Computed values

crystal & space group & experiment & functional & result \\
\hline
LiSrBi & P63/mmc & - & hybrid DFT (HSE06) & volume 29 Å^3/atom \\
ordered AgTa0.5Nb0.5S2 & #156 & - & r2SCAN+rVV10 & ρ_calc 7.16 g/cc; cohesive energy 5.12 eV atom⁻¹; DOS at EF 0.05 per eV per atom \\
SiCCl3F3 & #12 & - & r2SCAN+D4 & ρ_calc 2.03 g/cc; ΔE vs. competing phases 336 meV per atom \\
Gd2O3 & #62 & Gd2O3 (Ia-3): volume = 15.80 Å³/atom (293 K, diffraction) & DFT (r2SCAN) & volume 14 Å^3/atom \\